{"formula": "SnGe₇Si₄", "sg": "P3m1", "xc": "hybrid DFT (HSE06)", "remark": "doubtful: the gap is so narrow that the bands may be inverted", "me* [m_0]": 0.09}
{"formula": "MoGeP", "sg": "P4/nmm", "xc": "DFT (r2SCAN)", "volume per atom [Å3/atom]": 15.1}
{"formula": "KYPo2", "sg": "P63/mmc", "xc": "DFT (r2SCAN)", "remark": "without LO-TO splitting", "top zone-centre optical mode [cm-1]": 173}
{"formula": "Ga₂In₂PSb₃", "sg": "P3m1", "case": "uniaxial ε_[0001] = +1.6%, ε⊥ = 0", "xc": "DFT (r2SCAN)", "mean nearest-neighbour distance [Å]": 2.669, "d_min(In–first shell) [Å]": 2.586, "first-shell In bond distance (max.) [Å]": 2.835}
{"formula": "sodium lithium gold fluoride NaLiAu₂F₈", "sg": "C2/m", "case": "(001)-plane biaxial strain: +3.6%, cell clamped out of plane", "xc": "GW (G₀W₀@r2SCAN)", "computed Eg^dir [eV]": 6.819}
{"formula": "Mn₂Pb₂S₃Te", "sg": "Pm", "xc": "DFT-PBEsol", "remark": "not the ground state; without LO-TO splitting", "top zone-centre optical mode [cm-1]": 322}
{"formula": "Ti3MgC", "sg": "Pm-3m", "xc": "optB88-vdW", "remark": "doubtful: it includes the strain energy of another functional's geometry", "formation energy [eV/atom]": -0.40}
{"formula": "intermetallic NbMoAg₂Al₄", "sg": "P-4m2", "xc": "PET-OMat-S (machine-learned potential)", "volume per atom [Å3/atom]": 16.3}
{"formula": "Y6Hg2AlIn3", "sg": "I4mm", "xc": "r2SCAN+SOC", "volume per atom [Å3/atom]": 25.6}
{"formula": "Ti2Pd2GeSi", "sg": "R3m", "xc": "WC", "hole effective mass mh* harmonically averaged over directions [m_0]": 0.869}
{"formula": "gold beryllium arsenide AuBeAs", "sg": "P6₃mc", "xc": "DFT-PBEsol", "remark": "without LO-TO splitting", "top zone-centre optical mode [cm-1]": 500}
{"formula": "ZnHg₂Cd₂STe₄", "sg": "Cm", "xc": "SCAN+rVV10", "remark": "doubtful: the gap is so narrow that the bands may be crossed or inverted", "computed E_gap [eV]": 0.08}
{"formula": "niobium chromium carbide Nb₃CrC₄", "sg": "Pm-3m", "case": "(001)-plane biaxial strain: +2%, cell clamped out of plane", "xc": "PET-OMat-S (machine-learned potential)", "strain energy Es [meV atom⁻¹]": 17.61, "avg. in-plane stress (+ = tension) [GPa]": 11.89}
{"formula": "Cu₃AsS₄", "sg": "P-43m", "case": "0.5 GPa", "xc": "DFT-PBEsol", "density of electronic states g(E) within roughly 0.2 eV on either side of the Fermi level [states/eV per atom]": 0.305}
{"formula": "beryllium zinc telluride BeZn₂Te₃", "sg": "Cmc2₁", "xc": "B1WC", "computed Eg^dir [eV]": 2.709}
{"formula": "rubidium yttrium gallium bromide Rb₂YGaBr₆", "sg": "R-3", "case": "cell parameters taken from Rb₂ScGaBr₆", "xc": "DFT (LDA)", "computed Eg^dir [eV]": 2.399}
{"formula": "Ba2HfS2Se2", "sg": "I4/mmm", "case": "+2.4% biaxial strain in the (001) plane, other dimensions held", "xc": "hybrid DFT (HSE06)", "lowest zone-centre optic mode frequency (negative when imaginary) [cm-1]": 48.69}
{"formula": "cesium gold bromide Cs₂AuBr", "sg": "Fm-3m", "xc": "PBEsol+SOC", "remark": "doubtful", "hole effective mass mh* harmonically averaged over directions [m_0]": 1.349}
{"formula": "manganese vanadium sulfide MnV₂S₄", "sg": "P-1", "case": "cell parameters taken from MnCr₂S₄", "xc": "DFT (r2SCAN)", "computed E_gap [eV]": 0.00}
{"formula": "cadmium metavanadate", "sg": "Amm2", "xc": "DFT (LDA)", "remark": "doubtful: it includes the strain energy of another functional's geometry", "formation energy [eV/atom]": -2.26}
{"formula": "In4NSbPAs", "sg": "Cm", "xc": "DFT (LDA)", "volume per atom [Å3/atom]": 24.5}
{"formula": "B2 barium telluride", "case": "1.5 GPa", "xc": "WC", "volume per atom [Å3/atom]": 35.0, "lab value": "BaTe (Fm-3m) at ambient pressure: volume = 42.62 Å³/atom (diffraction)"}
{"formula": "MgPb2ZnSe4", "sg": "P-42m", "case": "on the lattice of MgCd2ZnSe4", "xc": "DFT (r2SCAN)", "remark": "without LO-TO splitting", "top zone-centre optical mode [cm-1]": 347}
{"formula": "La₄AsPBr₄", "sg": "C2/m", "xc": "DFT (LDA)", "density of electronic states g(E) within roughly 0.4 eV on either side of the Fermi level [states/eV per atom]": 0.347}